vdW-DF3-opt2 run on Mg2Si (Fm-3m, no. 225) finished: P-wave velocity = 7.62 km/s, transverse sound velocity = 4.79 km/s, ΘD = 568 K [experiment: Debye temperature 450 K]
optB86b-vdW run on CeNi2Al3 (P6/mmm, no. 191) finished: a-axis length = 5.263 Å, lattice constant c = 4.021 Å [experiment: a = 5.28, c = 4.04 Å (CaCu5 type superstructure)]
r²SCAN run on ZrIr (Pm-3m, no. 221) finished: total magnetic moment per atom = 0.0 Bohr magnetons per atom
HSEsol run on δ-MoN (P63mc) finished: V/N = 10 Å3/atom [experiment: volume 10.01 Å³/atom (diffraction)]
HSE06 run on YbVO4 (I41/amd) finished: a-axis length = 7.053 Å, lattice constant c = 6.224 Å [experiment: a = 7.034, c = 6.243 Å (tetragonal)]
r²SCAN0 run on Y5Pb3 (P63/mcm, no. 193) finished: total magnetic moment per atom = 0.0 Bohr magnetons per atom
HSE06 run on Pb3Bi(PO4)3 (Cc, no. 9), on the r2SCAN structure finished: calculated band-gap energy = 5.0 eV
GGA-PBE run on 3R-ZrCl2 (R3m, no. 160) finished: V/N = 25 Å3/atom [experiment: volume 21.33 Å³/atom (diffraction)]
r²SCAN+D3 run on rock-salt SrO (Fm-3m) finished: ωTO(Γ) = 221 cm⁻¹ [experiment: zone-centre TO phonon 227 cm⁻¹]
HSE06 run on Na2SiO3 (Cmc21, no. 36) finished: calculated minimum direct band gap = 5.96 eV
vdW-DF-cx run on perovskite YTiO3 (Pnma, no. 62) finished: ΔHf = -3.4 eV/atom
rev-vdW-DF2 run on calcite-type ZnCO3 finished: orientation-averaged shear modulus G = 53.8 GPa, isotropic Young's modulus = 141 GPa, ν_iso = 0.311, elastic constant C11 = 248 GPa, elastic constant C12 = 110 GPa, elastic constant C13 = 75.5 GPa
MS2 run on wurtzite AgI finished: ΔHf = -0.1 eV/atom [experiment: formation enthalpy -14.91 kcal/mol (iodargyrite, 298 K)]
GGA-PBE run on fcc Pd finished: incompressibility = 169 GPa [experiment: bulk modulus 195 GPa (corrected for zero-point effects)]
GGA-PBE run on zircon-type YCrO4 finished: elastic constant C33 = 287 GPa, elastic constant C44 = 45.0 GPa, elastic constant C66 = 16.0 GPa
vdW-DF3-opt2 run on chalcopyrite CuGaS2 (I-42d, no. 122) finished: elastic constant C33 = 111 GPa, elastic constant C44 = 49.1 GPa, elastic constant C66 = 49.3 GPa